Computed values

Bi2Se (P-3m1) by r²SCAN+rVV10 => bulk modulus 37 GPa
Pt3In5 (C2/m) by r2SCAN => bulk modulus 117 GPa
V17Ca3O20 (R-3m) by r²SCAN+U => bulk modulus 172 GPa
MgCs2F4 (I4/mmm) by r2SCAN => bulk modulus 38 GPa
La3AlTiS7 (P63) by r2SCAN => bulk modulus 59 GPa
Mg24Sr11Sb24 (R-3) by r2SCAN => bulk modulus 39 GPa
CoDySi (Pnma) by r2SCAN => bulk modulus 96 GPa
Ca3SiO5 (P4/ncc) by r2SCAN => bulk modulus 54 GPa
Nb7LaO12 (P2_1/c) by r2SCAN => bulk modulus 181 GPa
Zr2Y2Ba3Si16N28 (Cm) by r2SCAN => bulk modulus 196 GPa
CrTi2C3 (P6_3/mmc) by r2SCAN => bulk modulus 267 GPa
HfSiO4 (I4_1/amd) by PBEsol => bulk modulus 229 GPa
GaMo2WSi5 (C2) by r2SCAN => bulk modulus 216 GPa
Al3CoNb2 (P4_332) by r2SCAN => bulk modulus 175 GPa
LaY3Hf2Ta2N10 (P1) by r2SCAN => bulk modulus 183 GPa
Pt5Li14B10C10 (R-3m) by r²SCAN+D4 => bulk modulus 152 GPa
Al3Cu2Ni (P-3m1) by r2SCAN => bulk modulus 152 GPa
PrClF2 (P-3m1) by r²SCAN+rVV10 => bulk modulus 45 GPa
BaMnP2O8 (C2/m) by r²SCAN+U => bulk modulus 77 GPa
Sn2Hf3S8 (Pbam) by r²SCAN+rVV10 => bulk modulus 24 GPa
AuFe7 (P4/mmm) by r2SCAN => bulk modulus 168 GPa
La3KB24 (Im-3m) by r2SCAN => bulk modulus 170 GPa
Mo3ZrO8 (P-3m1) by r2SCAN => bulk modulus 208 GPa
InSc8S4 (I4/m) by r2SCAN => bulk modulus 81 GPa
ZrMgN2 (I4_1/amd) by r2SCAN => bulk modulus 198 GPa
W7Ge (P4/nmm) by r2SCAN => bulk modulus 291 GPa
Zn4B6O13 (I-43m) by r2SCAN => bulk modulus 201 GPa; vs experimental value: bulk modulus 196 GPa (from ultrasonic elastic constants)
Ti3HfC4 (Pm-3m) by r2SCAN => bulk modulus 253 GPa
Lu14ZrTe18 (P1) by r²SCAN+rVV10 => bulk modulus 57 GPa
NbGeSb (I4/mmm) by r2SCAN => bulk modulus 128 GPa
Bi4RuNb11O36 (P-1) by r2SCAN => bulk modulus 103 GPa
Ti4Y3HoO14 (C2/c) by r2SCAN => bulk modulus 203 GPa